Simulation summary

formula; symmetry; system; method; remark; result; experiment
Cu2Be3B; R-3m; -; r2SCAN meta-GGA; -; formation energy -0.02 eV per atom; -
Ti2NbTe6; P-31m; -; rev-vdW-DF2; -; computed band gap 0.00 eV; -
Ta2MoO6 (100); P4_2/mnm; -; r2SCAN meta-GGA; -; surface energy 1.46 J/m²; -
Co3Ni3CuSi14 (3-1-24); R3; nonmagnetic calculation; r2SCAN meta-GGA; -; surface energy 1.54 J/m²; -
Zr3Zn; P4/mmm; -; r2SCAN meta-GGA; -; "density 6.69 g/cm³; cohesive energy 4.76 eV/atom; states at Fermi level 1.012 per eV per atom"; -
beta-NiAl (221); -; nonmagnetic calculation; r2SCAN meta-GGA; -; work function 4.61 eV; NiAl (CsCl structure (B2), Pm-3m): work function = 4.81 eV ((110) face, photoemission low-energy cutoff)
NF3; P-3; -; HSE06 hybrid DFT; -; computed least direct gap 9.17 eV; -
Sr2LaNb4SbO8; P2_1/m; -; r2SCAN meta-GGA; -; net magnetic moment 0.00 μB per atom; -
MgGa2S4; R-3m; -; G0W0 with spin-orbit coupling; -; computed band gap 2.99 eV; -
CaCuO2; P4/mmm; -; r2SCAN+U+rVV10; -; "density 4.88 g/cm³; energy above competing phases 12 meV/atom"; -
SrNiH3; P6_3/mmc; -; r2SCAN meta-GGA; the magnetic order is undecided; net magnetic moment 0.00 μB per atom; -
TlScS2; R-3m; -; G0W0@r2SCAN; -; "complexity factor of the electrons by G0W0 3.6; electron mass by G0W0, in the lightest direction 0.58 mₑ; electron mass by G0W0, in the heaviest direction 0.81 mₑ; assured complexity factor of the electrons by G0W0 3.6; assured density-of-states mass of the electrons by G0W0 1.66 mₑ"; -
CuTa3O8; Ibam; -; r2SCAN meta-GGA; -; "density 9.12 g/cm³; energy above competing phases 29 meV/atom; cohesive energy 6.95 eV/atom"; -
TiSn2O4; P4_2/mbc; -; r2SCAN+rVV10; -; computed band gap 1.18 eV; band gap = 1.5 eV (powder, surface photovoltage spectroscopy)
Ac4AsS3; C2/m; -; r2SCAN meta-GGA; -; "least plasma energy over polarisations 4.78 eV; ratio of the second-greatest to the greatest of the three principal plasma energies 0.95; share of sunlight that a flat surface absorbs 42 %; transmittance of daylight through a film 200 nm thick 13 %; plasmonic quality −ε1/ε2 at 555 nm 0.00; reflectance at 555 nm 4 %"; -
ordered K0.125Li0.875O; P-3m1; -; r2SCAN meta-GGA; -; "shear modulus 49.1 GPa; Young's modulus 120 GPa"; -